DFT results

compound  symmetry  system  theory  remark  result  lab value
intermetallic CoPt7  Fm-3m  -  HSE06  -  largest atomic spin magnetic moment 2.518 μB  -
MoTlOCl4  C2  +1.5% biaxial strain in the (100) plane  r2SCAN+rVV10  -  largest atomic spin magnetic moment 0.465 μB; energy difference ΔE with respect to the unstrained lattice 1.411 meV atom⁻¹; average in-plane normal stress (+ tensile, − compressive) 0.620 GPa  -
CuSnO3 (copper metastannate)  Pnma  -  r²SCAN  -  largest atomic spin magnetic moment 0.669 μB  -
Cd2MnI5Cl  Cm  +3% [100] uniaxial strain, lateral dimensions fixed  r²SCAN  -  largest atomic spin magnetic moment 4.540 μB  -
CuSbF6 (cuprous hexafluoroantimonate)  R-3  -  HSE06  -  largest atomic spin magnetic moment 0.052 μB  -
VSeBr  P21/m  -  r2SCAN+D3(BJ)+SOC  -  largest atomic spin magnetic moment 2.025 μB; maximum on-site orbital magnetic moment (absolute value) 0.018 μB  -
silver nickel aluminum oxide AgNi2AlO4  I-42m  ε_biax = -1.2% in the (110) plane  PBEsol  -  largest atomic spin magnetic moment 1.482 μB; energy difference ΔE with respect to the unstrained lattice 1.818 meV atom⁻¹; average in-plane normal stress (+ tensile, − compressive) -2.069 GPa  -
delafossite copper(I) ferrite  R-3m  -  r2SCAN+rVV10  -  largest atomic spin magnetic moment 4.036 μB  ordered moment 4.4 μB (delafosite, for Fe)
Fr2MoOI5  I4mm  -  PBEsol+SOC  not the ground state  largest atomic spin magnetic moment 0.781 μB; maximum on-site orbital magnetic moment (absolute value) 0.101 μB  -
Ba2CrVSO5  I4mm  -  PBEsol  not the ground state  largest atomic spin magnetic moment 2.325 μB  -
hexagonal Gd2O2S  P-3m1  -  PBEsol+U  -  largest atomic spin magnetic moment 6.851 μB  ordered moment 6.78 μB (powder, for Gd, 1.8 K, magnetisation plateau above 12 T)
Mn3BiI3  Pm  -  HSE12s  not the ground state; doubtful: it relaxed to a cell whose proportions differ from the given one's by over 8%  largest atomic spin magnetic moment 4.787 μB  -
barium erbium oxide Ba2Er2O5  C2/m  ε_biax = +0.75% in the (010) plane  PBEsol  -  largest atomic spin magnetic moment 2.861 μB; energy difference ΔE with respect to the unstrained lattice 0.654 meV atom⁻¹; average in-plane normal stress (+ tensile, − compressive) 0.828 GPa  -
NiC2N2SeS  Cm  -  HISS  -  largest atomic spin magnetic moment 1.624 μB  -
AgCuF6  P312  +3.6% shear strain between [11-20] and [1-100]  HSE06  -  largest atomic spin magnetic moment 1.250 μB; energy difference ΔE with respect to the unstrained lattice 1.520 meV atom⁻¹; tangential stress 1.181 GPa  -
Fr2MnI4Cl2  I4/mmm  -  PBEsol+U  -  largest atomic spin magnetic moment 3.968 μB  -
VF2Cl2  P2/c  at 6 gigapascals  MS1  -  largest atomic spin magnetic moment 1.046 μB  -
magnesium vanadium oxide MgVO2  C2/m  -1% uniaxial strain parallel to [100]  mBJ  -  largest atomic spin magnetic moment 2.593 μB  -
A-gadolinium sesquioxide  -  (10-10) plane strained biaxially by -3.6%, remaining dimensions unchanged  PBEsol  -  largest atomic spin magnetic moment 6.818 μB; energy difference ΔE with respect to the unstrained lattice 37.66 meV atom⁻¹; average in-plane normal stress (+ tensile, − compressive) -13.13 GPa  -
Fr2MnI2Cl4  I4/mmm  ε_biax = +1% in the (001) plane  r2SCAN+rVV10  -  largest atomic spin magnetic moment 3.489 μB; energy difference ΔE with respect to the unstrained lattice 0.841 meV atom⁻¹; average in-plane normal stress (+ tensile, − compressive) 0.408 GPa  -
stannite copper manganese tin sulfide  I-42m  ε_biax = +0.5% in the (110) plane  HSE06  -  largest atomic spin magnetic moment 4.470 μB; energy difference ΔE with respect to the unstrained lattice 0.377 meV atom⁻¹; average in-plane normal stress (+ tensile, − compressive) 0.586 GPa  unstrained Cu2MnSnS4 (I-42m): ordered moment 4.28 μB (single crystal, for Mn, 2 K, single-crystal neutron diffraction)
titanium vanadium tin oxide TiVSn2O8  Immm  -  LDA  -  largest atomic spin magnetic moment 1.064 μB  -
sodium molybdenum thallium fluoride NaMoTl2F6  Fm-3m  ε_biax = -1% in the (111) plane  PBEsol  -  largest atomic spin magnetic moment 1.875 μB; energy difference ΔE with respect to the unstrained lattice 0.459 meV atom⁻¹; average in-plane normal stress (+ tensile, − compressive) -0.507 GPa  -
calcium vanadium oxide CaVO3  R3c  cell parameters taken from CaNbO3  r²SCAN  -  largest atomic spin magnetic moment 0.824 μB  -